Simulation summary

rVV10 run on C4H12I4N2 (P-1), at 9 GPa finished: electron effective mass = 0.67 mₑ
DFT (PBEsol) run on Pd5Ir3 (P4/mmm) finished: DOS near E_F (about ±0.2 eV) = 1.559 states/eV per atom
Hartree-Fock run on B2PN (I-42d) finished: atomic volume = 8.7 A^3/atom
rVV10 run on C28H20N2O2S2 (P21/c), at 0.5 GPa finished: atomic volume = 9.5 A^3/atom [measured: C28H20N2O2S2 (P21/c) at ambient pressure: volume 10.08 Å³/atom (123 K, diffraction)]
HSE06+D3(BJ) run on C12H6Se6 (C2/c) finished: calculated band-gap energy = 1.67 eV
TM run on MnTe (P63/mmc) (remark: not the ground state) finished: atomic volume = 21.8 A^3/atom [measured: MnTe (Fm-3m): volume 26.73 Å³/atom (diffraction)]
DFT (LDA) run on Ru8W (I4/mmm) (remark: doubtful: it includes the strain energy of another functional's geometry) finished: formation energy from the elements = 0.10 eV per atom
DFT (LDA) run on Fe2MnNi5 (Pmmm) finished: net spin moment = 1.33 μ_B/atom
DFT (r2SCAN) run on CuNi5 (P4/mmm) finished: calculated band-gap energy = 0.00 eV
DFT (r2SCAN) run on Al3CuAs2S2 (P-4m2) finished: Debye temperature from elastic constants = 402.5 K
SevenNet-0 (machine-learned potential) run on inverse Heusler Mn2CoGe (F-43m), -2.25% biaxial strain in the (001) plane finished: strain energy E_s = 1.323 meV/atom, average in-plane normal stress (+ tensile, − compressive) = -0.818 GPa
DFT (PBEsol) run on WHf2 (C2/m) finished: lowest optical phonon frequency at Γ (imaginary shown as negative) = 80.11 1/cm
DFT (PBEsol) run on Ruddlesden-Popper TiSr2O4 (I4/mmm), +4.5% [110] uniaxial strain finished: atomic volume = 13.8 A^3/atom [measured: unstrained TiSr2O4 (I4/mmm): volume 13.58 Å³/atom (diffraction)]
DFT (r2SCAN) run on PbZn4Te5 (R-3m) finished: atomic volume = 25.5 A^3/atom
hybrid DFT (HSE06) run on Y3La5Sb8 (R-3m), biaxially strained by +2.25% in the (0001) plane finished: atomic volume = 33.6 A^3/atom
PET-OMat-S (machine-learned potential) run on AlZnMg2 (Amm2) finished: formation energy from the elements = -0.04 eV per atom